First-principles data

[PBE] tetragonal Al1 Ru2 Ta1 (P4/mmm, no. 123), Mo substituting for Ta (Mo_{Ta}), 1 in 8: lattice constant a = 3.105 Å, lattice constant c = 6.110 Å, mean distance from the doped site to its 8 nearest neighbours = 2.700 Å, change in volume per atom = -0.557 %
[r2SCAN+rVV10] ZnCr2O4 (I41/amd), F substituting for O, 1 in 16: net spin moment of the cell = 0.970 μB, largest spin moment on one atom = 2.680 μB
[r2SCAN] monoclinic O8 Si3 Sn1 (C2/m, no. 12), neutral vacant O site (Va_{O}) (next to 2 Si and 1 Sn), 48-atom cell, from the pure elements: formation energy = 5.06 eV
[PET-OMat-S (machine-learned potential)] rock-salt PbSe (Fm-3m): volume = 30.0 Å³ per atom; vs experimental value: volume 28.67 Å³/atom (298 K, diffraction)
[PBEsol] tetragonal Co3 Fe1 Mn1 Ni3 (P4mm, no. 99), Ir substituting for Co (Ir_{Co}) (next to 4 Co, 4 Mn and 4 Ni), 8.33% Ir: density of states within about 0.4 eV of the Fermi level = 1.176 states/eV per atom, spin polarisation near the Fermi level = -3.57 %, net spin moment of the cell = 41.47 μB, largest spin moment on one atom = 2.642 μB
[PBEsol] orthorhombic Fe2 Ge1 Si1 (Pmn2₁, no. 31): lattice constant a = 3.019 Å, lattice constant b = 5.493 Å, lattice constant c = 5.996 Å, density = 7.094 g/cm³, mean distance to the nearest neighbour = 2.320 Å, shortest distance between two atoms = 2.283 Å
[r2SCAN+SOC] tetragonal C3 Ge1 Si4 (P4̄m2, no. 115), neutral vacant Si site (Va_{Si}) (next to 4 C), 32-atom cell, from the pure elements (remark: doubtful: it includes the strain energy of another functional's geometry): formation energy = 3.94 eV
[r2SCAN] D022 VPt3 (I4/mmm): density of states within about 0.2 eV of the Fermi level = 0.748 states/eV per atom, mean Fermi velocity = 3.980 10⁵ m/s, spin polarisation near the Fermi level = 41.97 %, largest spin moment on one atom = 1.230 μB; vs experimental value: VPt3 (phase not stated): ordered moment 1 μB (for V, 1.7 K, atomically ordered)
[HSE06] B1 zinc oxide, (110) face, 9.0 Å film: calculated smallest direct gap = 1.550 eV; vs experimental value: bulk ZnO (P63mc): band gap 3.2 eV (bulk)
[PBE] trigonal Al10 Mo1 W1 (P312, no. 149): formation energy = -0.20 eV per atom
[PBE] Pb2ZrNbO6 (P4/m) (remark: doubtful: it includes the strain energy of another functional's geometry): formation energy = -2.19 eV per atom
[PET-OMat-S (machine-learned potential)] monoclinic C4 N1 Nb4 (Cm, no. 8): bulk modulus = 226 GPa
[AM05] Cr3Si-type Nb₃Sb: volume = 17.9 Å³ per atom; vs experimental value: volume 18.24 Å³/atom (diffraction)
[PBE] rhombohedral Ga1 In1 N2 (R3m, no. 160), (112̄0) face, 5.1 Å film: ionization energy = 5.11 eV
[GFN1-xTB (tight binding)] luzonite-type InGa₃N₄: bulk modulus = 93 GPa
[PET-OMat-S (machine-learned potential)] Ba4In2S5Te2 (P4/mbm), (100) surface, 12.7 Å film: surface energy = 0.35 J/m²
[PBEsol] hexagonal Al1 Ga1 In2 O6 (P6̄m2, no. 187), neutral In-on-Ga antisite defect (In_{Ga}), 40-atom cell, from the pure elements: formation energy = 1.45 eV
[LDA] 4H-gallium selenide: volume = 23.8 Å³ per atom; vs experimental value: volume 24.41 Å³/atom (diffraction)
[r2SCAN+D3(BJ)] Hf2ZrS5Se (P3m1), Cl substituting for Se, 1 in 4: substitution energy = -0.46 eV
[r2SCAN] CuPt-ordered Ga₂PAs (R3m, no. 160), (112̄0) face, 8.0 Å film: electron affinity = 4.11 eV
[RPBE] Li2ZrTeO6 (R3), neutral Zr vacancy, 40-atom cell: net spin moment of the cell = 4 μB, largest spin moment on one atom = 0.370 μB
[PBE] orthorhombic copper(II) sulfate (Cmcm, no. 63): magnetic moment = 0.17 μB per atom
[vdW-DF-cx] monoclinic Bi4 In1 Sb1 Te9 (Cm, no. 8), 2D form, 1 layer (remark: doubtful): electron affinity = 4.57 eV
[rev-vdW-DF2] BN (P-6m2), neutral B vacancy (site 1 of 2), 36-atom cell (remark: doubtful: the moment doesn't fit the electron count, so bands are partly filled on this k-mesh): net spin moment of the cell = 0.775 μB, largest spin moment on one atom = 0.150 μB
[HSE06@PBE] indium arsenide, (110)-oriented film, about 9 Å thick, with Sb for the outermost As: calculated smallest direct gap = 1.149 eV
[Stillinger-Weber (force field)] trigonal Hg8 S1 Se3 Te4 (P3m1, no. 156): elastic constant C44 = 14.99 GPa, highest zone-centre vibration of the computed cell = 318.2 cm⁻¹, energy of mixing from Hg2SeTe and Hg2STe in the P3m1 structure = -0.057 meV/atom
[PBEsol] LiNbO3-type zinc metagermanate (R3c, no. 161), (112̄0) face, 5.0 Å film: electron affinity = 5.21 eV
[r2SCAN] trigonal C3 Nb1 Ta1 Ti1 (P3m1, no. 156): formation energy = -0.86 eV per atom
[r2SCAN] trigonal C5 Si1 (P3m1, no. 156), neutral interstitial C (Cᵢ), under +0.75% of biaxial strain in the (0001) plane ({111} on the underlying cubic axes), 54-atom cell (remark: doubtful): net spin moment of the cell = 0.482 μB, largest spin moment on one atom = 0.300 μB
[PET-OMat-S+D3(BJ) (machine-learned potential)] monoclinic niobium diarsenide (C2/m, no. 12), (100) face, 8.2 Å film: surface energy = 1.73 J/m²
[r2SCAN] triclinic Hf1 O8 Si1 Sn2 (P1̄, no. 2) (remark: doubtful: it includes the strain energy of another functional's geometry): formation energy = -2.49 eV per atom
[r2SCAN] Ta2TiMoC2 (P3m1), Nb substituting for Ti, 1 in 4: substitution energy = 0.13 eV